Simulation summary

compound, space group, system, functional, result, measured
RbSiH2, C2, "under biaxial strain of +2% in the (100) plane, other dimensions fixed", DFT-r2SCAN, lowest optical phonon at the zone centre (negative if imaginary) 53.42 cm⁻¹; mean electronic relative permittivity 3.112; long-wavelength refractive index (mean over directions) 1.764, -
orthorhombic Cu2GeSe3, Imm2, -, DFT-r2SCAN, lattice constant a 3.987 Å; lattice constant b 11.72 Å; lattice constant c 5.538 Å; density 5.602 g/cm³; mean distance to the nearest neighbour 2.386 Å; shortest distance from Se to its first shell of neighbours 2.376 Å, "a = 5.55 Å (on the paper's own axes), density = 5.57 g/cm³"
rock salt YN, -, +3.6% [001]/[110] shear strain, DFT-r2SCAN, energy relative to the unstrained cell 7.801 meV/atom; shear stress 4.732 GPa, -
ordered CdSe0.2Te0.8, R3m, -, DFT-PBEsol, volume 32.9 Å³/atom, -
AlW2C2, Immm, -, DFT-PBEsol, elastic Debye temperature 477.3 K, -
Pb2Fe2OS2F2, I4/mmm, under an applied pressure of 4 GPa, DFT-r2SCAN, density of states within about 0.2 eV of the Fermi level 0.225 states/eV per atom; largest spin moment on one atom 3.396 μB, -
monoclinic BaBiO3, C2/m, -, optB88-vdW, volume 17.4 Å³/atom, volume = 16.35 Å³/atom (diffraction)
Ca2HgO2Cl2, C2/m, -, DFT-HSE06, theoretical smallest direct gap 5.113 eV, -
Li2MgZnAs2, P-4m2, -, DFT-HSE06, theoretical smallest direct gap 1.812 eV, -
Na2Mg2PBi, P4mm, -, r2SCAN+D4, electron effective mass 0.17 m_e, -
Rb2AsPSe6, Imm2, -, HLE16, electron effective mass 0.74 m_e, -
Hf4SnS6Se4, P3m1, -, rVV10, theoretical band gap 0.49 eV, -